Computed values

Formula & Symmetry & System & Theory & Remark & Result & experimental value \\
\hline
CdMg$_{5}$Se$_{6}$ & #156 & - & PET-OMat-S (machine-learned potential) & - & incompressibility 45 GPa & - \\
Pd$_{10}$AlGaAs$_{2}$ & #139 & - & optB86b-vdW & - & computed energy gap 0.00 eV & - \\
Hf2Ru2SiGe3 & Amm2 & - & HSE06 & - & DOS within ~0.2 eV of E$_{F}$ 0.260 states/eV per atom & - \\
AuZn$_{2}$Pd & #123 & - & GGA-PBEsol & - & elastic stiffness constant C$_{13}$ 153.0 GPa; elastic stiffness constant C$_{33}$ 154.4 GPa; elastic stiffness constant C$_{44}$ 71.15 GPa; VRH Poisson's ratio 0.428 & - \\
MnSnGe & I4mm & spins parallel & GGA-PBEsol & - & average volume per atom 17.1 Å³ per atom & - \\
Pb2Sc2O5 & P4/mmm & - & SevenNet-0 (machine-learned potential) & without LO-TO splitting & ω$_{max}$(Γ) 683 1/cm & - \\
La$_{2}$Pt$_{2}$CuAuZn$_{4}$ & #115 & - & WC & - & DOS within ~0.2 eV of E$_{F}$ 0.557 states/eV per atom & - \\
PtS$_{2}$O$_{8}$ & #12 & - & LDA & - & computed energy gap 1.90 eV & - \\
Cs$_{2}$NbVS$_{4}$ & #187 & - & r²SCAN & - & polycrystalline shear modulus in the Voigt-Reuss-Hill approximation 45.51 GPa; VRH-averaged elastic modulus E 112.3 GPa; elastic stiffness constant C$_{11}$ 130.3 GPa; elastic stiffness constant C$_{12}$ 45.07 GPa; elastic stiffness constant C$_{13}$ 28.19 GPa; elastic stiffness constant C$_{33}$ 172.3 GPa & - \\
C$_{6}$H$_{2}$Cl$_{4}$ & #14 & - & rVV10 & - & average volume per atom 15.5 Å³ per atom & volume = 16.13 Å³/atom (295 K, diffraction) \\
Cu$_{3}$Te$_{6}$BrCl$_{2}$ & #1 & on the lattice of Au3Te6BrCl2 & GGA-PBEsol & - & DOS within ~0.4 eV of E$_{F}$ 0.275 states/eV per atom & - \\
Nb$_{3}$Pt$_{2}$ & #139 & - & HSE06 & - & DOS within ~0.2 eV of E$_{F}$ 0.578 states/eV per atom & - \\
Pb$_{2}$BiNbO$_{6}$ & #12 & - & HSE06 & - & heat of formation -1.68 eV/atom & - \\
CoNiAlSi$_{2}$ & #6 & - & GGA-PBEsol & - & average volume per atom 12.3 Å³ per atom & - \\
NbZr$_{2}$TiN$_{2}$ & #38 & on the lattice of HfZr2TiN2 & GGA-PBEsol & - & DOS within ~0.2 eV of E$_{F}$ 0.463 states/eV per atom & - \\
CrRhGa & #156 & - & GGA-PBEsol & doubtful & lowest zone-center optical phonon frequency (negative if imaginary) 117.6 1/cm & - \\